Calculated properties

Compound, Space group, Functional, Result, observed
Cr2ScRbO8, C2/m, r2SCAN shifted to the HSE06 gap, "E_onset (direct absorption, α = 1/μm) 3.93 eV; theoretical energy difference ΔE (absorption onset minus band gap) 0.13 eV; E_onset (direct absorption, α = 10/μm) 4.17 eV; direct-transition absorption coefficient α(589 nm) 0.00 per μm; ideal solar cell efficiency for a 0.5 μm thick absorber with direct absorption only 0.1 %", -
HfCs4Se4, I-42m, r2SCAN+rVV10, theoretical min. direct gap 3.10 eV; theoretical band gap in the presence of spin-orbit coupling 3.03 eV, -
Sr2CoGe2O7, P-421m, r2SCAN+U, energy separation to the next valence band of the same spin 0.27 eV, -
La2SiN3, Cmce, DFT (r2SCAN), La 5d electron count per atom (filled states) 1.5; band center ε_5d − EF of occupied La states -3.68 eV; La 4f electron count per atom (filled states) 0.2; band center ε_4f − EF of occupied La states -3.16 eV; Si 3p electron count per atom (filled states) 1.0; band center ε_3p − EF of occupied Si states -6.57 eV, -
LaRu2P2, I4/mmm, DFT (r2SCAN), "ε″ (interband, 0.5 eV) 16; ε″ (interband, 0.75 eV) 15; ε″ (interband, 1 eV) 16; ε″ (interband, 1.25 eV) 11; ε″ (interband, 1.5 eV) 13; ε″ (interband, 2 eV) 14", -
NaCa2TcH6, Fm-3m, DFT (r2SCAN), highest NQR transition frequency for H 0.061 MHz, -
Y2AgC, R-3m, DFT (r2SCAN), average interband contribution to Im(ε) in the 800–2500 nm range 8.9, -
FeCo3, P-1, DFT (r2SCAN), mean Bader atomic volume of iron 10.8 Å^3; mean Bader atomic volume of cobalt 11.3 Å^3, -
GaSc6As2Se3, C2/m, DFT (r2SCAN), As NQCC (absolute value) 3.80 MHz; highest NQR transition frequency for As 1.97 MHz, -
SnInNb6, Pm-3, DFT (r2SCAN), "ε″ (interband, 3 eV) 21; ε″ (interband, 5 eV) 8.9", -
SrEr2S4, Pnma, DFT (r2SCAN), mean Bader atomic volume of strontium 18.8 Å^3; mean Bader atomic volume of erbium 14.8 Å^3; mean Bader atomic volume of sulfur 30.0 Å^3, -
GaRbGeSe3, Cmcm, r2SCAN+rVV10, EFG Vzz (Rb) 2.20 ×10²¹ V/m²; rubidium electric field gradient (EFG) asymmetry parameter 0.10; Rb NQCC (absolute value) 7.09 MHz; highest NQR transition frequency for Rb 3.55 MHz; EFG Vzz (Ga) -6.82 ×10²¹ V/m²; gallium electric field gradient (EFG) asymmetry parameter 0.38, -
AgYCaTeSe2, Cmcm, r2SCAN+rVV10, EFG Vzz (Y) 4.32 ×10²¹ V/m²; yttrium electric field gradient (EFG) asymmetry parameter 0.06; EFG Vzz (Te) 12.7 ×10²¹ V/m²; tellurium electric field gradient (EFG) asymmetry parameter 0.56; EFG Vzz (Se) 10.5 ×10²¹ V/m²; selenium electric field gradient (EFG) asymmetry parameter 0.28, -
Sr2Zn3Al, Cm, DFT (r2SCAN), reflectance dip wavelength 420 nm; minimum reflectance of the dip 51 %, -
Mo2ScO7F, P2/c, DFT (r2SCAN), second-order elastic constant C11 185 GPa; second-order elastic constant C12 50.7 GPa; second-order elastic constant C13 44.7 GPa; second-order elastic constant C22 218 GPa; second-order elastic constant C23 105 GPa; second-order elastic constant C33 252 GPa, -
C14H14Cl2N4Pb, P2/c, r2SCAN+rVV10, in-plane electron mass 12 m_0; DOS effective mass md* of the conduction band 8.4 m_0; CB effective density of states at 300 K 6.1e+20 cm⁻³; energy separation between the two lowest conduction bands 0.00 eV; effective mass of a hole (m*h) 5.6 m_0; hole effective mass parallel to the layers 5.1 m_0, -
WV4Hf, F-43m, DFT (r2SCAN), average Bader charge of Hf 1.26 e; average Bader charge of V -0.01 e; average Bader charge of W -1.23 e, -
Sn6PbCe2La, Cmmm, DFT (r2SCAN), N(EF) with SOC 0.53 per eV per atom, -
NiSc3Ge3, C2/m, DFT (r2SCAN), "ε″ (interband, 0.5 eV) 57; ε″ (interband, 0.75 eV) 45; ε″ (interband, 1 eV) 33; ε″ (interband, 1.25 eV) 16; ε″ (interband, 1.5 eV) 14; ε″ (interband, 2 eV) 15", -
Al3Ni5Ge2, Cmcm, DFT (r2SCAN), minimum nickel–aluminum bond distance d_min 2.38 Å; minimum nickel–germanium bond distance d_min 2.41 Å, -
Sc2SrO4, Fd-3m, DFT (r2SCAN), E_above_hull 63 meV/atom; cohesive energy of the solid 6.62 eV/atom; mass density 4.05 g/cm³, Sc2SrO4 (Pnma): density 4.59 g/cm³
LiZnPO4·H2O, Pca21, DFT (r2SCAN), E_f -1.94 eV/atom, -
AlCuCsF6, Imma, DFT (r2SCAN), DOS effective mass md* of the conduction band 16 m_0; CB effective density of states at 300 K 1.6e+21 cm⁻³; gap to the next-higher conduction band in the same spin channel 3.72 eV; effective hole mass for density of states calculations 29 m_0; effective density of states for holes at T = 300 K 3.9e+21 cm⁻³; energy separation to the next valence band of the same spin 0.71 eV, -
FeZnF4, Cmmm, r2SCAN+U shifted to the HSE06 gap, "E_onset (direct absorption, α = 1/μm) 4.85 eV; theoretical energy difference ΔE (absorption onset minus band gap) 2.00 eV; E_onset (direct absorption, α = 10/μm) 7.18 eV; direct-transition absorption coefficient α(589 nm) 0.00 per μm; ideal solar cell efficiency for a 0.5 μm thick absorber with direct absorption only 0.0 %", -
Mo4InO6, P4/mbm, r2SCAN+U, O 2p electron count per atom (filled states) 4.9; band center ε_2p − EF of occupied O states -4.96 eV, -
La5BaSe8, I-4, r2SCAN+rVV10, "unscreened plasma frequency 1.40 eV; r.m.s. Fermi speed 1.70 ×10⁵ m/s; figure of merit ρ0λ 44.2 ×10⁻¹⁶ Ω m²; ωp,min 1.33 eV; ωp,max 1.54 eV; ρλ along the most favorable axis 39.1 ×10⁻¹⁶ Ω m²", -
spinel CdIn2Se4, Fd-3m, hybrid DFT (HSE06), theoretical min. direct gap 1.28 eV; theoretical band gap in the presence of spin-orbit coupling 1.09 eV, "CdIn2Se4 (P-42m): band gap 1.55 eV (photocurrent spectral response in a photoelectrochemical cell); CdIn2Se4 (pseudocubic, P-42m): smallest direct gap 1.72 eV (300 K, optical)"
SrLa4Y3Te8, R-3m, r2SCAN+rVV10, C_abs/V of a small sphere in water (400–700 nm) 18 μm²/μm³; C_abs/V of a small sphere in water (700–1350 nm) 24 μm²/μm³, -
ordered Ag3In0.5Ga0.5, R-3, DFT (r2SCAN), average interband contribution to Im(ε) in the 800–2500 nm range 55, -
Bi5Sb7, Cm, r2SCAN+rVV10, mean Bader atomic volume of bismuth 32.0 Å^3; mean Bader atomic volume of antimony 33.4 Å^3, -
C10H18O2, C2, r2SCAN+rVV10 shifted to the HSE06 gap, refractive index n (λ → ∞) 1.61; ε_inf 2.59; 589 nm refractive index 1.63; optical anisotropy Δn in the long-wavelength limit 0.084; optical birefringence at 589 nm 0.094; Abbe number 52, -
TiAg2SrS4, I222, DFT (r2SCAN), minimum titanium–sulfur bond distance d_min 2.28 Å; minimum silver–sulfur bond distance d_min 2.48 Å; minimum strontium–sulfur bond distance d_min 3.18 Å, -